Simulation summary

| Compound | Space group | System | lab value | Theory | Remark | Result |
|---|---|---|---|---|---|---|
| Hf5Ru3 | P4/mmm | - | - | r2SCAN meta-GGA | - | density of states within about 0.2 eV of the Fermi level 0.641 states/eV per atom; shear modulus (Hill average) 89.72 GPa; Young's modulus (Hill average) 229.2 GPa; elastic constant C11 339.9 GPa; elastic constant C12 91.23 GPa; elastic constant C13 105.0 GPa |
| W2Ir3Co3 | P-6m2 | -0.75% biaxial strain in the (11-20) plane | - | DFT (PBEsol) | - | density of states within about 0.2 eV of the Fermi level 0.687 states/eV per atom; spin polarisation near the Fermi level 7.54 %; largest spin moment on one atom 0.506 μB; energy relative to the unstrained cell 3.144 meV/atom; mean in-plane stress, positive in tension -5.049 GPa |
| Pb3SiO | Pm-3m | - | - | PBEsol+SOC | - | density of states within about 0.2 eV of the Fermi level 0.269 states/eV per atom |
| AuSn4InSb4 | P2, no. 3 | under uniaxial strain of -1.5% in the [001] direction | - | OFR2 | doubtful | density of states within about 0.2 eV of the Fermi level 0.494 states/eV per atom |
| Hf4Ru2NiGa | R-3m, no. 166 | - | - | LAK | - | density of states within about 0.2 eV of the Fermi level 0.646 states/eV per atom |
| Y2TiCu6 | P6/mmm, no. 191 | - | - | PBEsol+SOC | - | density of states within about 0.2 eV of the Fermi level 0.841 states/eV per atom |
| MgPd3Cu2 | P-3m1, no. 164 | - | - | DFT (PBEsol) | - | density of states within about 0.2 eV of the Fermi level 0.217 states/eV per atom; shear modulus (Hill average) 53.23 GPa; Young's modulus (Hill average) 143.2 GPa; elastic constant C11 260.6 GPa; elastic constant C12 115.7 GPa; elastic constant C13 91.97 GPa |
| Y3PdAg2 | P4/mmm, no. 123 | - | - | r2SCAN meta-GGA | - | density of states within about 0.2 eV of the Fermi level 0.672 states/eV per atom |
| Zr2AgAuZn4 | Amm2, no. 38 | - | - | AM05 | - | density of states within about 0.2 eV of the Fermi level 0.478 states/eV per atom |
| CaPdAs | P-6m2, no. 187 | - | - | SOGGA | - | density of states within about 0.2 eV of the Fermi level 0.425 states/eV per atom; mean Fermi velocity 6.453 10⁵ m/s |
| VCuAl | P4/nmm, no. 129 | (100) plane strained biaxially by -1.5%, remaining dimensions unchanged | - | DFT (PBEsol) | - | density of states within about 0.2 eV of the Fermi level 0.538 states/eV per atom; energy relative to the unstrained cell 6.839 meV/atom; mean in-plane stress, positive in tension -5.412 GPa |
| YCoGa5 | P4/mmm, no. 123 | - | - | LDA (VWN) | - | density of states within about 0.2 eV of the Fermi level 0.277 states/eV per atom |
| Zn2GaMg | Pmma, no. 51 | under uniaxial strain of +1% in the [001] direction | - | r2SCAN meta-GGA | - | density of states within about 0.2 eV of the Fermi level 0.297 states/eV per atom; energy relative to the unstrained cell 0.443 meV/atom; uniaxial stress, positive in tension 1.135 GPa |
| IrCo2Cu2Al | Imm2 | at 6 GPa | - | HSE06 hybrid DFT | - | density of states within about 0.2 eV of the Fermi level 0.260 states/eV per atom; spin polarisation near the Fermi level -7.07 %; largest spin moment on one atom 2.182 μB |
| Ni4In | Imma | - | - | DFT (PBEsol) | - | density of states within about 0.2 eV of the Fermi level 1.097 states/eV per atom; spin polarisation near the Fermi level -33.11 %; largest spin moment on one atom 0.293 μB |
| Zr6NO | R-3, no. 148 | - | - | vdW-DF-cx | - | density of states within about 0.2 eV of the Fermi level 0.655 states/eV per atom |
| Y8Ni | P-62m, no. 189 | - | - | HSE06 hybrid DFT | - | density of states within about 0.2 eV of the Fermi level 0.882 states/eV per atom |
| Fe3Ge | Fm-3m | +1.5% uniaxial strain along [111], other dimensions held | unstrained Fe3Ge (Pm-3m): ordered moment 2.2 μB (for Fe, magnetization and Mossbauer spectroscopy) | DFT (PBEsol) | - | density of states within about 0.2 eV of the Fermi level 0.773 states/eV per atom; mean Fermi velocity 2.754 10⁵ m/s; spin polarisation near the Fermi level -22.36 %; largest spin moment on one atom 2.537 μB; magnetocrystalline anisotropy (positive for an easy axis) 0.001 meV/atom; magnetocrystalline anisotropy per volume (positive for an easy axis) 0.008 MJ/m³ |
| L12 Fe3Ga | - | under uniaxial strain of -0.75% in the [111] direction | unstrained Fe3Ga (Fm-3m): ordered moment 1.5 μB (for Fe, 298 K, site A) | MN15-L | - | density of states within about 0.2 eV of the Fermi level 0.598 states/eV per atom; mean Fermi velocity 3.594 10⁵ m/s; spin polarisation near the Fermi level -47.51 %; largest spin moment on one atom 2.728 μB |
| Nb2NiBi | P21/m, no. 11 | +1% (010) biaxial strain | - | HSE06 hybrid DFT | - | density of states within about 0.2 eV of the Fermi level 0.545 states/eV per atom; energy relative to the unstrained cell 1.184 meV/atom; mean in-plane stress, positive in tension 0.978 GPa |
| Hf2Pd2SiGe3 | Amm2 | - | - | r2SCAN meta-GGA | - | density of states within about 0.2 eV of the Fermi level 0.246 states/eV per atom |
| D019 Ti3In | P63/mmc | -1% uniaxial strain along [1-100] | - | r2SCAN meta-GGA | - | density of states within about 0.2 eV of the Fermi level 0.867 states/eV per atom; energy relative to the unstrained cell 0.828 meV/atom; uniaxial stress, positive in tension -1.281 GPa |
| Hf2NbTl | Cmcm, no. 63 | - | - | DFT (PBEsol) | - | density of states within about 0.2 eV of the Fermi level 0.892 states/eV per atom; shear modulus (Hill average) 46.82 GPa; Young's modulus (Hill average) 124.9 GPa; Poisson's ratio (Hill average) 0.334; longitudinal speed of sound in a polycrystal 3.739 km/s; transverse speed of sound in a polycrystal 1.868 km/s |
| Pd3NiZn2 | P4/mmm, no. 123 | - | - | MS0 | - | density of states within about 0.2 eV of the Fermi level 0.403 states/eV per atom; spin polarisation near the Fermi level -34.70 %; largest spin moment on one atom 0.951 μB |
| CoTi2S4 | C2/m, no. 12 | at 6 GPa | - | DFT-LDA | - | density of states within about 0.2 eV of the Fermi level 0.569 states/eV per atom |
| Ta2Se3 | P21/m, no. 11 | -1.5% (100) biaxial strain | - | HSE06 hybrid DFT | - | density of states within about 0.2 eV of the Fermi level 0.272 states/eV per atom; energy relative to the unstrained cell 4.568 meV/atom; mean in-plane stress, positive in tension -2.813 GPa |
| Cr2TiW2N5 | P3m1, no. 156 | - | - | r2SCAN meta-GGA | - | density of states within about 0.2 eV of the Fermi level 0.425 states/eV per atom; spin polarisation near the Fermi level 72.95 %; largest spin moment on one atom 1.688 μB |
| IrPtNi2Al4 | I4mm, no. 107 | under uniaxial strain of +1.5% in the [110] direction | - | DFT (PBEsol) | - | density of states within about 0.2 eV of the Fermi level 0.462 states/eV per atom; energy relative to the unstrained cell 0.635 meV/atom; uniaxial stress, positive in tension 0.905 GPa |
| Ni8Zn | I4/mmm, no. 139 | +2% strain along [110], no Poisson relaxation | - | DFT (PBEsol) | - | density of states within about 0.2 eV of the Fermi level 1.589 states/eV per atom; spin polarisation near the Fermi level -70.24 %; largest spin moment on one atom 0.520 μB; energy relative to the unstrained cell 3.902 meV/atom; uniaxial stress, positive in tension 5.519 GPa |
| CrRhAs | P-62m | spins 120° order | CrRhAs (P-62m): ordered moment 2.21 μB (for Cr, 3.5 K, neutron powder diffraction) | DFT (PBEsol) | - | density of states within about 0.2 eV of the Fermi level 0.721 states/eV per atom; largest spin moment on one atom 3.016 μB; energy relative to the parallel start -52.49 meV per Cr atom |
| Ta2Co2SiGe | Pm, no. 6 | lattice parameters set to Ta2Pt2SiGe values | - | AM05 | - | density of states within about 0.2 eV of the Fermi level 0.806 states/eV per atom |
| YIn4 | P21/m, no. 11 | - | - | DFT-LDA | - | density of states within about 0.2 eV of the Fermi level 0.419 states/eV per atom |